Calculated properties

Crystal  Symmetry  Case  Functional  Result  lab value
hexagonal Th2Sn  No. 194  -  PBE  total magnetic moment per atom 0.00 μ_B/atom  -
LaYAl2O6  Pmc21  -  r2SCAN  D_calc 5.94 g/cm3; energy above the lowest-energy combination of other phases 10 meV/atom; atomization energy per atom 6.85 eV/atom  -
cadmium telluride (CdTe)  -  -  PBE  E_f -0.46 eV/atom  formation enthalpy = -23.5 kcal/mol, or -0.51 eV/atom (298 K)
ScGa3N4  P3m1  -  HSE06  E_f -0.82 eV/atom  -
GaN: GaN with 2 Mg, 1 O and 2 H added, and 2 Ga and 1 N removed, in charge state −1, structure 53898b  -  -  Ours   (PBEsol)  total energy change from the initial state -2.56 eV  -
monoclinic Na2BeH4  No. 11  -  HSE06  calculated smallest direct band-gap energy E_g,dir 6.01 eV  -
monoclinic BiRhTe (100)  No. 14  -  r2SCAN+rVV10  work function φ 4.85 eV  -
cubic ZrOs2  No. 227  NSP calculation  r2SCAN  average volume per atom 16.8 Å³/atom  ZrOs2 (P63/mmc): volume = 16.57 Å³/atom (diffraction)
chalcopyrite copper indium diselenide  No. 122  -  r2SCAN+rVV10  E_f -0.54 eV/atom  formation enthalpy = -0.52 eV/atom
Ga2AsSb at +1.7% strain  -  -  PBEsol  formation energy with respect to the binary compounds 31.5 meV/atom  -
CdZnGeO4  I212121  -  r2SCAN  total magnetic moment per atom 0.00 μ_B/atom  -
hexagonal ThRhAs  No. 194  -  r2SCAN  E_f -1.32 eV/atom  -